Simulation summary

In$_{2}$Sc$_{2}$YN$_{5}$ (I4/mmm, no. 139) by r2SCAN -> volume 13 Å³/atom
Ni$_{4}$W (I4/m, no. 87) by PET-OMAD-S (machine-learned potential) -> volume 11 Å³/atom; vs expt.: volume 11.67 Å³/atom (diffraction)
VTa$_{2}$HfC$_{3}$ (R3m, no. 160) by SevenNet-l3i5 (machine-learned potential) -> volume 12 Å³/atom
Nb$_{5}$O$_{2}$ (I4/mmm, no. 139) by HSE06+D3(BJ) -> volume 13 Å³/atom
RuNi3Ti3Al (R3m) by PBEsol -> volume 13 Å³/atom
C$_{18}$H$_{24}$N$_{2}$O$_{4}$ (P$\bar{1}$, no. 2), pressurized to 2 GPa by r²SCAN+D3(BJ) -> volume 8 Å³/atom; vs expt.: C18H24N2O4 (P-1) at ambient pressure: volume 9.02 Å³/atom (93 K, diffraction)
CuNi$_{9}$Fe$_{2}$ (P4/mmm, no. 123) by PBEsol -> volume 11 Å³/atom
NiSr$_{2}$H$_{4}$ (I4/mmm, no. 139) by SevenNet-l3i5+D3(BJ) (machine-learned potential) -> volume 14 Å³/atom
wurtzite CdO, -1% [11$\bar{2}$0] uniaxial strain by PET-OMat-S (machine-learned potential) -> volume 17 Å³/atom; vs expt.: unstrained CdO (Fm-3m): volume 12.95 Å³/atom (diffraction)
Co$_{6}$Ta$_{7}$ (R$\bar{3}$m, no. 166), pressurized to 3 GPa by EAM (force field) -> volume 14 Å³/atom
SbNS$_{2}$F$_{6}$ (C2/m, no. 12), pressurized to 1 GPa by LDA -> volume 14 Å³/atom
Zr2VN3 (Immm), -0.5% uniaxial strain along [100] by PBEsol -> volume 11 Å³/atom
CdI2-type HfTe$_{2}$ by rev-vdW-DF2 -> volume 30 Å³/atom
CuV$_{5}$Si$_{2}$ (P$\bar{4}$m2, no. 115) by r2SCAN -> volume 13 Å³/atom
C10H6Te2 (P-1), -1.2% biaxial strain in the (001) plane by r²SCAN+D3(BJ) -> volume 12 Å³/atom; vs expt.: unstrained C10H6Te2 (P-1): volume 13.11 Å³/atom (298 K, diffraction)
FeV2S6 (C2/m) by r²SCAN+D3(BJ) -> volume 17 Å³/atom